formula & symmetry & case & theory & remark & calculated band gap [eV] & measured \\
\hline
AlSb & - & - & HSE06 & - & 1.8 & band gap 1.58 eV (zincblende, 300 K) \\
TiO2 & R32 & - & PBE & - & 3.5 & TiO2 (anatase, I41/amd): band gap 3.23 eV \\
TiVCl$_6$ & P$\bar{3}$1m, trigonal & +0.8% uniaxial deformation along [0001] & PBE+D3(BJ) & - & 0.0 & - \\
ScAlO3 & C2/c & at 12 GPa & HSEsol & - & 5.9 & - \\
F1 O2 Rb1 S1 & P2_1/m & +2% (001) biaxial strain, out-of-plane dimension fixed & PBEsol & - & 4.1 & - \\
In$_2$Al$_2$PBi$_3$ & Pmm2, orthorhombic & - & HSE06 & - & 0.0 & - \\
Na$_2$PtO$_2$ & Immm, orthorhombic & -1.2% (001) biaxial strain & HSE06@PBE & - & 3.2 & - \\
Cs$_2$Y$_2$S$_3$O & Pm, monoclinic & - & PBE & - & 2.0 & - \\
ordered Sn$_{0.5}$Ge$_{0.5}$O & P4/nmm, tetragonal & - & rev-vdW-DF2 & - & 0.9 & - \\
RbAuSe & Cmcm, orthorhombic & +0.8% (100) biaxial strain & PW91 & - & 1.7 & - \\
ZrRuN2 & R-3m & +3.6% shear strain between [0001] and [1-100] & GW (G0W0 from PBE) & - & 0.8 & - \\
rhombohedral Ba$_2$BiTaO$_6$ & - & -1.6% (0001) biaxial strain & r²SCAN & - & 2.9 & Ba2BiTaO6 (R-3): band gap 3.2 eV (film, 40 nm, optical absorption) \\
ordered WS$_{0.5}$Se$_{1.5}$ & - & freestanding sheet, +3% in-plane uniaxial strain perpendicular to the shortest lattice vector & HSE06@PBE & - & 1.9 & - \\
SiO$_2$ & P6$_2$22, hexagonal & +1.5% uniaxial deformation along [1$\bar{1}$00] & r2SCAN+D3(BJ) & - & 6.3 & unstrained SiO2 (phase not stated): band gap 9.0 eV (indirect) \\
CdHg3Zn2O6 & P3m1 & at 9 GPa & LDA (VWN) & - & 0.0 & - \\
3R-MoS$_2$ & - & - & PBE0@PBE & - & 1.9 & - \\
ε-Ag$_3$Sn & - & - & PBEsol+D3(BJ) & - & 0.0 & band gap 0 eV (a metal, no gap) \\
ZrSeS & Imma, orthorhombic & - & PBE & doubtful: so small a gap may close between the k-points & 0.0 & ZrSeS (P-3m1): band gap 1.46 eV (single crystal, n-type, approximate) \\
ZrBr$_4$ & P2/c, monoclinic & - & rev-vdW-DF2 & - & 2.7 & - \\
Rb2AgMnF6 & Fm-3m, cubic & - & LDA & - & 0.0 & - \\
Ga$_3$As$_2$Sb & C222, orthorhombic & - & optB88-vdW & - & 0.0 & - \\
ordered Sn$_{0.75}$Si$_{0.25}$C & P$\bar{4}$3m, cubic & - & GW (G0W0 from PBE) & - & 2.2 & - \\
PdTeSe & C2/m, monoclinic & - & PBE & - & 0.0 & - \\
PbTiO3 & R3m & - & GW (G0W0 from PBE) & doubtful: the step to a band edge, which was taken from another method's bands, may not hold here & 3.6 & - \\
CsNaF2 & R-3m & +1.5% biaxial strain in the (0001) plane & r²SCAN & - & 6.1 & - \\
GaBi & P4/nmm, tetragonal & in the InBi lattice & rSCAN & - & 0.0 & - \\
Sr$_2$HfMnO$_6$ & P4/mmm, tetragonal & -1.2% (001) biaxial strain & RPBE & not the ground state & 0.0 & - \\
TaSn$_2$Se$_6$ & P$\bar{3}$m1, trigonal & +2% (0001) biaxial strain & optB88-vdW & - & 0.0 & - \\
SnWO5 & Cc & at 4 GPa & LDA & - & 1.6 & - \\
MgTiO$_3$ & Cm, monoclinic & - & PBEsol & - & 2.6 & MgTiO3 (geikielite, R-3): band gap 3.7 eV \\
TaTi$_3$Si$_8$ & Pmm2, orthorhombic & - & PBEsol & - & 0.0 & - \\
ordered Sn$_{0.25}$Ge$_{0.75}$Se & Pm, monoclinic & +1.5% strain along the [010] axis, no transverse cell relaxation & HSE06@PBE & - & 1.2 & - \\